DFT (r2SCAN) run on wurtzite zinc oxide (P6_3mc, #186) finished: average volume per atom = 11.9 Å3/atom; vs measured: volume 11.90 Å³/atom (298 K, diffraction)
DFT (PBEsol) run on ordered Ge0.25Si0.75 (P-6m2, #187), +1.5% biaxial strain in the (11-20) plane finished: average volume per atom = 21.2 Å3/atom